Computed values

Task: estimate the PET-MAD-S 1.6 (machine-learned potential) result for Zr3Nb5Si8 (No. 6).
Answer: energy of formation -0.78 eV/atom

Q: What does r2SCAN meta-GGA give for RbLiCuAs (No. 11) (+3% (001) biaxial strain, out-of-plane dimension fixed)?
A: The hole mass (harmonic mean over directions) is 0.498 m_e, the energy relative to the unstrained cell is 8.792 meV/atom and the mean in-plane stress, positive in tension is 1.814 GPa.

Q: What does DFT (PBEsol) give for Cu3AsSe4 (No. 42)?
A: The volume is 21.1 Å³/atom.

Q: What does PBEsol+D3(BJ) give for MgCd3O4 (Cmmm) (Immm order) (remark: doubtful: it includes the strain energy of another functional's geometry)?
A: The energy of formation is -1.58 eV/atom.

Q: What does AM05 give for TaGe (No. 225)?
A: The volume is 17.6 Å³/atom.

Task: estimate the DFT (PBEsol) result for Li3CuCl4 (R3m) (remark: without LO-TO splitting).
Answer: top optical phonon 416 cm-1

Task: estimate the AM05 result for Be4FeSi (No. 216).
Answer: computed smallest direct gap 0.878 eV

Task: estimate the r2SCAN+rVV10 result for NbV2S5Se (No. 156).
Answer: density 4.297 g/cm³, mean distance to the nearest neighbour 2.415 Å, lattice constant a 3.328 Å, lattice constant c 17.49 Å and mean distance from the V site to its 6 nearest neighbours 2.373 Å

Q: What does mBEEF give for Pd3Co (No. 194) ((0001) plane strained biaxially by +0.75%)?
A: The density of states within about 0.2 eV of the Fermi level is 1.103 states/eV per atom, the spin polarisation near the Fermi level is -76.62 % and the largest spin moment on one atom is 2.274 μB.
In experiments on unstrained Pd3Co (alloy, Fm-3m), the ordered moment is 2 μB (for Co, neutron diffuse scattering).

Q: What does HSE06 hybrid DFT give for Sr4CaCu (P4/mmm) (remark: without LO-TO splitting)?
A: The top optical phonon is 127 cm-1.

Task: estimate the DFT-LDA result for NbMo3 (No. 11).
Answer: density of states within about 0.2 eV of the Fermi level 0.765 states/eV per atom

Q: What does r2SCAN+rVV10 give for Si9C7 (No. 160) (at 0.5 GPa)?
A: The change in volume is -0.448 %.

Task: estimate the r2SCAN meta-GGA result for Lu3O4Br (No. 123).
Answer: volume 16.3 Å³/atom

Task: estimate the PET-OMat-S+D3(BJ) (machine-learned potential) result for gamma-gallium(II) selenide (+1.6% [1-100] uniaxial strain).
Answer: energy relative to the unstrained cell 1.586 meV/atom and uniaxial stress, positive in tension 1.287 GPa

Task: estimate the r2SCAN+D3(BJ) result for As8Te3 (R-3m) (at 2 GPa).
Answer: lattice constant a 3.865 Å, lattice constant c 58.77 Å, density 6.434 g/cm³, mean distance to the nearest neighbour 2.665 Å, shortest distance from As to its first shell of neighbours 2.549 Å and longest distance from As to its first shell of neighbours 2.926 Å

Task: estimate the HSE06 hybrid DFT result for CuAuSn (I4/mmm).
Answer: volume 18.3 Å³/atom